Computed values

Task: estimate the DFT-PBE result for NiB₃C (space group No. 14).
Answer: volume per atom 7.8 A^3/atom

Task: estimate the PET-OMAD-S (machine-learned potential) result for WTeO₆ (space group No. 103).
Answer: highest Γ-point phonon frequency of the simulation cell 1007 cm⁻¹

Q: What does DFT (LDA) give for K2TaNbO6 (space group Fm-3m) (remark: doubtful: it includes the strain energy of another functional's geometry)?
A: The ΔHf is -2.94 eV atom⁻¹.

Q: What does BLYP give for PtGe₃Se₃Te (space group No. 123) (+1% [110] uniaxial strain)?
A: The computed band gap is 0.00 eV.

Q: What does DFT-PBEsol give for InScO3 (space group P63/mmc)?
A: The density is 5.427 g/cm^3, the mean nearest-neighbour distance is 2.078 Å, the a-axis length is 3.425 Å, the c-axis lattice parameter is 12.52 Å and the ⟨dNN⟩ (Sc site, 5-fold coordination) is 2.028 Å.

Q: What does DFT-PBE give for indium antimonide-I?
A: The G_VRH is 19.08 GPa, the isotropic Young's modulus in the Voigt–Reuss–Hill (VRH) scheme is 48.79 GPa, the elastic constant C11 is 53.66 GPa, the elastic constant C12 is 28.17 GPa, the elastic constant C44 is 25.01 GPa and the Poisson's ratio (Voigt–Reuss–Hill average) is 0.278.
When InSb (F-43m) is measured, the shear modulus is 24.2 GPa (zincblende, isotropic polycrystal average), the Young's modulus is 61.9 GPa (zincblende, isotropic polycrystal average), the C11 is 67.2 GPa (single crystal, 298 K, adiabatic), the C12 is 37.88 GPa (zincblende, extrapolated to 0 K from 4.2 K, at 10 MHz, ultrasound), the C44 is 30.2 GPa (cubic, single crystal, 298 K) and the Poisson's ratio is 0.298 (isotropic average of measured elastic constants).

Task: estimate the DFT-PBE result for PbSi₃Ge₄ (space group No. 8).
Answer: ΔHf 0.16 eV atom⁻¹

Q: What does DFT-PBEsol give for HgCs₄P₂ (space group No. 166)?
A: The me* is 0.30 m_0.

Task: estimate the DFT-PBE result for In2GaAlO6 (space group R3) (-1.2% uniaxial strain along [1-100]).
Answer: me* 0.22 m_0

Task: estimate the DFT-PBE result for In₂CdMg₂SiO₈ (space group No. 8) ((001) in-plane biaxial strain of +1.6%, no out-of-plane cell relaxation).
Answer: strain-induced change in total energy 5.559 meV atom⁻¹ and average in-plane stress (tensile positive) 4.683 GPa

Q: What does DFT-PBEsol give for Ru₂SrPbO₆ (space group No. 225) (at p = 3 GPa) (remark: doubtful: the k-mesh, or the interpolation on it, may be too coarse)?
A: The near-Fermi-level density of states (DOS, window half-width ≈ 0.2 eV) is 0.508 states/eV per atom and the maximum local spin moment is 1.110 μ_B.

Task: estimate the DFT-PBE result for ordered Hf₀.₅Ti₀.₅Si (space group No. 11).
Answer: volume per atom 16.2 A^3/atom

Q: What does DFT-PBEsol give for rhombohedral lithium niobate (space group No. 161) (uniaxially strained by +1.6% along [0001], zero transverse strain)?
A: The static relative permittivity is 37.0.
Experimentally, unstrained LiNbO3 (R3c) has a static permittivity of 28 (single crystal, 298 K, component along modulating field).

Q: What does DFT-PBEsol give for MoB4 (space group Immm)?
A: The ΔHf is -0.21 eV atom⁻¹.

Q: What does DFT (LDA) give for rock-salt TiN (space group Fm-3m) (-2% uniaxial strain along [001])?
A: The total density of states (TDOS) at EF is 0.378 states/eV per atom, the average band velocity magnitude at EF is 7.659 10⁵ m/s, the strain-induced change in total energy is 8.093 meV atom⁻¹ and the uniaxial stress (+ tensile, − compressive) is -14.65 GPa.

Q: What does DFT-PBE give for Pb₃TlCs₂I₉ (space group No. 164)?
A: The hole effective mass (harmonic mean over directions) is 0.168 m_0.

Task: estimate the PBE0 result for rocksalt rubidium chloride (space group No. 225) (at p = 0.5 GPa).
Answer: computed lowest direct band-gap energy E_dir 7.090 eV
When RbCl (NaCl type, Fm-3m) at ambient pressure is measured, the band gap is 8.2 eV.

Task: estimate the DFT-r2SCAN result for Al₂Ga₆P₇As (space group No. 156) (ε_biax = +2.25% in the (0001) plane).
Answer: volume per atom 21.4 A^3/atom

Task: estimate the PET-MAD-S 1.6 (machine-learned potential) result for ZrN (space group P63/mmc) (remark: without LO-TO splitting).
Answer: highest Γ-point phonon frequency 629 cm⁻¹

Q: What does DFT-PBE give for Ta3VO10 (space group Pm) (+3% biaxial strain in the (001) plane)?
A: The hole effective mass (harmonic mean over directions) is 2.833 m_0.

Task: estimate the DFT (LDA) result for GaAlSb2 (space group P-4m2).
Answer: volume per atom 28.4 A^3/atom

Q: What does MACE-MPA-0 (machine-learned potential) give for ordered W₀.₅Mo₀.₅O₃ (space group No. 12) (remark: doubtful)?
A: The K0 is 198 GPa.

Q: What does MACE-MPA-0 (machine-learned potential) give for Pt₅Ba (space group No. 191)?
A: The volume per atom is 20.0 A^3/atom.

Task: estimate the rev-vdW-DF2 result for NiCrAs₂Se₆ (space group No. 5) (at p = 2 GPa).
Answer: volume per atom 20.9 A^3/atom

Task: estimate the DFT-PBEsol result for ZnSr₂N₂ (space group No. 139) (ε_biax = -1% in the (100) plane) (remark: doubtful).
Answer: hole effective mass (harmonic mean over directions) 0.750 m_0

Task: estimate the optB88-vdW result for TiTaCN (space group No. 156).
Answer: total density of states (TDOS) at EF 0.410 states/eV per atom

Task: estimate the MACE-MPA-0 (machine-learned potential) result for Zn₂VSc (space group No. 123).
Answer: volume per atom 16.3 A^3/atom

Task: estimate the DFT-PBEsol result for hcp nickel.
Answer: a-axis length 2.443 Å, c-axis lattice parameter 4.020 Å, density 9.378 g/cm^3 and mean nearest-neighbour distance 2.443 Å
Experiment gives Ni (P63/mmc) a = 2.5, c = 4.09 Å (α, hcp). Experiment gives Ni (fcc, Fm-3m) a density of 8880 kg/m³.

Task: estimate the MACE-MPA-0+D3(BJ) (machine-learned potential) result for Ti₂PbSrO₆ (space group No. 123) ((001) in-plane biaxial strain of +2%, no out-of-plane cell relaxation).
Answer: strain-induced change in total energy 12.24 meV atom⁻¹ and average in-plane stress (tensile positive) 7.626 GPa

Q: What does DFT-PBEsol give for Ni3Sb2PCl (space group C2)?
A: The volume per atom is 16.5 A^3/atom.

Task: estimate the DFT-PBEsol result for PdRuSi (space group P-62m) (+2% biaxial strain in the (0001) plane, other dimensions held).
Answer: mean nearest-neighbour distance 2.442 Å, shortest bond length from Ru to its first coordination sphere 2.390 Å and largest Ru–ligand distance in the first coordination shell 2.465 Å

Task: estimate the DFT-PBEsol result for Cu₂CdMgO₄ (space group No. 6) (ordered, space group Pm, 46% unlike pairs).
Answer: a-axis length 4.886 Å, b-axis lattice constant 3.370 Å, c-axis lattice parameter 5.959 Å, density 5.548 g/cm^3 and mean nearest-neighbour distance 1.975 Å